r2SCAN run on V2O5 (I41, No. 80), spin-unpolarized finished: volume = 23.4 Å³ per atom [expt.: V2O5 (Pmmn): volume 12.91 Å³/atom (diffraction)]
r2SCAN+U+rVV10 run on BaYCo2O5 (P4/mmm) finished: volume = 12.5 Å³ per atom [expt.: volume 12.61 Å³/atom (diffraction)]
r2SCAN run on TiVBe3 (P4/mmm, No. 123) finished: volume = 10.9 Å³ per atom
HSE06 run on BaZnF4 (I-42m) finished: volume = 17.9 Å³ per atom [expt.: BaZnF4 (Cmc21): volume 14.83 Å³/atom (150 K, diffraction)]
PBE run on La2Th3O9 (P-3m1, No. 164) finished: volume = 15.4 Å³ per atom
r2SCAN run on NiRh3Be3 (R-3, No. 148) finished: volume = 10.6 Å³ per atom
r2SCAN+rVV10 run on VS (Cmcm, No. 63) finished: volume = 15.5 Å³ per atom [expt.: VS (P63/mmc): volume 14.21 Å³/atom (diffraction)]
r2SCAN run on ZrFeIr2Pt2 (I4/mmm, No. 139) finished: volume = 15.1 Å³ per atom
r2SCAN run on MnCu (Pmna, No. 53) finished: volume = 12.9 Å³ per atom
r2SCAN+U run on Mg7Mn2O9 (P-31m) finished: volume = 9.7 Å³ per atom
r2SCAN+U run on CuCoMnF6 (P42nm, No. 102) finished: volume = 11.9 Å³ per atom
r2SCAN run on BiScO3 (R-3, No. 148) finished: volume = 16.2 Å³ per atom [expt.: BiScO3 (C2): volume 13.73 Å³/atom (diffraction)]
r2SCAN run on Sr3Ni2O5Cl2 (I4/mmm, No. 139) finished: volume = 15.0 Å³ per atom
PBE run on NaLiBa2F6 (Fm-3m, No. 225) finished: volume = 14.2 Å³ per atom
r2SCAN run on U2CP (R-3m, No. 166) finished: volume = 19.2 Å³ per atom
r2SCAN run on Ra2MgWO6 (Fm-3m, No. 225) finished: volume = 14.0 Å³ per atom